Crystal & Symmetry & Theory & Result & expt. \\
\hline
K3TaSe4 & I-43m & HSE & calculated minimum vertical gap between the valence and conduction bands 2.81 eV & - \\
Rb4B9S9 & P-1 & HSE & calculated minimum vertical gap between the valence and conduction bands 4.10 eV; calculated band gap with SOC 4.06 eV & - \\
Ba3Lu4O9 & R3 & HSE & calculated minimum vertical gap between the valence and conduction bands 5.07 eV; calculated band gap with SOC 5.04 eV; crystal density 8.03 g/cc; formation energy with respect to competing phases -9 meV/atom & band gap = 5.64 eV (powder, diffuse reflectance) \\
CdNb2O6 & Pbcn & HSE & calculated minimum vertical gap between the valence and conduction bands 5.19 eV & - \\